SnSSe, sheet / r2SCAN meta-GGA (remark: doubtful) / ionisation energy: 5.84 eV
Al6PAs3Sb2 [Pmm2, no. 25], uniaxial [010] strain of +1.2% / DFT-LDA / maximum first-shell bond length around aluminum: 2.613 Å / mean transverse strain ε_trans: -0.329 %
LiMnAs [P4/nmm, no. 129], under biaxial strain of -0.5% in the (001) plane / rSCAN / magnetization M: 0.00 μB per atom
Cs2SnBr6 [Fm-3m, no. 225], constrained to the Cs2SnI6 lattice / DFT-LDA (remark: without LO-TO splitting) / highest phonon wavenumber at q = 0 (without LO–TO splitting): 205 cm-1
Al / DFT (PBE) / DOS within ~0.2 eV of EF: 0.412 states/eV per atom / average vF: 14.34 10⁵ m/s / Hill-averaged shear modulus GH: 27.85 GPa / Young's modulus E in the Hill approximation: 74.71 GPa / elastic stiffness c11: 110.6 GPa / elastic stiffness c12: 62.54 GPa [experiment: shear modulus 26 GPa (typical value), Young's modulus 68.9 GPa (fcc, 298 K), C11 108 GPa (fcc), C12 60.41 GPa (single crystal, 300 K)]
Ga2AlSb3 [Pm, no. 6], uniaxial [001] strain of +1% / r2SCAN meta-GGA / calculated minimum direct band gap: 0.642 eV
Ga3PAs2 [P3m1, no. 156] / GW (G0W0@PBE) / calculated Eg: 1.64 eV
Ga5InN6 [P3m1, no. 156], under biaxial strain of +0.5% in the (0001) plane / GFN1-xTB (tight binding) / V/N: 13.7 Å^3/atom